Calculated properties

| Formula | Space group | System | Method | Result | experiment |
|---|---|---|---|---|---|
| Na2ZnTe2 | Ibam | - | HSE06 | calculated minimum vertical gap between the valence and conduction bands 2.80 eV; calculated band gap with SOC 2.18 eV | - |
| tetragonal Th2N2Te | I4/mmm | (103) slab | r2SCAN+rVV10 | surface formation energy 1.07 J/m² | - |
| CuMg2GaS4 | Pmn21 | - | r2SCAN+rVV10 | density 3.16 g cm⁻³; decomposition energy (negative if stable) 50 meV/atom; energy of cohesion 4.03 eV per atom | - |
| low quartz (silicon(IV) oxide) | - | - | r2SCAN | formation enthalpy -3.02 eV per atom | formation enthalpy = -910.9 kJ/mol, or -3.147 eV/atom (298 K, Kubaschewski thermochemical tables) |
| orthorhombic UPt2Si | Pnma | - | r2SCAN | V/N 18.0 Å³ per atom | - |
| tetragonal AgCu2PSe4 | I-42m | (101) slab | r2SCAN+rVV10 | surface formation energy 0.46 J/m² | - |
| triclinic PtGa15Sn8O32 | P1 | - | r2SCAN | V/N 14.9 Å³ per atom | - |
| trigonal SrZn4Te5 | P3m1 | - | r2SCAN+rVV10 | net magnetic moment μ 0.00 μB/atom | - |
| hexagonal TaAlB4 | P6/mmm | - | r2SCAN | γ (most stable face and termination) 1.32 J/m²; work function of the most stable termination of the lowest-energy surface 4.96 eV | - |
| orthorhombic Th2CoC | Cmcm | (010) slab | r2SCAN | r2SCAN molecular adsorption energy of N2 -1.50 eV | - |
| RbZr5S8 | C2/m | - | r2SCAN | formation enthalpy -1.84 eV per atom | - |
| orthorhombic Fe5Al6 | Immm | (001) slab | r2SCAN | work function 4.41 eV | - |